Calculations on GaAlNP (Pmm2) with PBE yield a lattice constant a of 3.510 Å, a lattice constant b of 3.576 Å, a lattice constant c of 4.950 Å, a density of 3.787 g/cm³ and a mean distance to the nearest neighbour of 2.085 Å. With PBEsol, we obtain for orthorhombic Si₂CSn (No. 25) (at 10 GPa) a lattice constant a of 3.115 Å, a lattice constant b of 3.868 Å, a lattice constant c of 5.273 Å, a density of 4.884 g/cm³, a mean distance to the nearest neighbour of 2.048 Å and a shortest distance from Sn to its first shell of neighbours of 2.175 Å. Calculations on tetragonal Cu₂ZnHfSe₄ (No. 121) (at 4 GPa) with r2SCAN yield a lattice constant a of 5.631 Å, a lattice constant c of 10.97 Å, a density of 6.555 g/cm³, a mean distance to the nearest neighbour of 2.398 Å and a mean distance from the Hf site to its 4 nearest neighbours of 2.503 Å. With PBEsol, we obtain for scotlandite (lead(II) sulfite) ((010)-plane biaxial strain: +0.75%) a lattice constant a of 4.508 Å, a lattice constant b of 5.290 Å, a lattice constant c of 6.364 Å, a density of 6.538 g/cm³, a mean distance to the nearest neighbour of 1.749 Å and a shortest distance from O to its first shell of neighbours of 1.542 Å. In the lab, PbSO3 (P21/m) shows a = 4.542, b = 5.333, c = 6.413 Å (single crystal, X-ray diffraction, on the paper's own axes). In the lab, unstrained PbSO3 (scotlandite, P21/m) shows a density of 6.37 g/cm³. With PBE, we obtain for trigonal NbMoN₂ (No. 164) (+3% [0001] uniaxial strain) a lattice constant a of 2.877 Å, a lattice constant c of 5.940 Å, a density of 8.460 g/cm³, a mean distance to the nearest neighbour of 2.218 Å, a shortest distance from Nb to its first shell of neighbours of 2.248 Å and a longest distance from Nb to its first shell of neighbours of 2.248 Å. With PBE, we obtain for monoclinic lutetium niobate (No. 4) a lattice constant a of 5.195 Å, a lattice constant b of 5.191 Å, a lattice constant c of 5.398 Å, a density of 7.666 g/cm³, a mean distance to the nearest neighbour of 2.020 Å and a β of the conventional cell of 98.95 °. Calculations on CsCl-type cobalt monosilicide (at 1.5 GPa) with PBEsol yield a lattice constant a of 2.746 Å, a density of 6.979 g/cm³, a mean distance to the nearest neighbour of 2.378 Å and a mean distance from the Co site to its 8 nearest neighbours of 2.378 Å. As measured, CoSi (P213) at ambient pressure has a density of 6.56 g/cm³ (300 K). With r2SCAN, we obtain for orthorhombic NbWMoSi₆ (No. 44) a lattice constant a of 3.222 Å, a lattice constant b of 7.934 Å, a lattice constant c of 9.708 Å, a density of 7.244 g/cm³, a mean distance to the nearest neighbour of 2.612 Å and a shortest distance from Nb to its first shell of neighbours of 2.656 Å.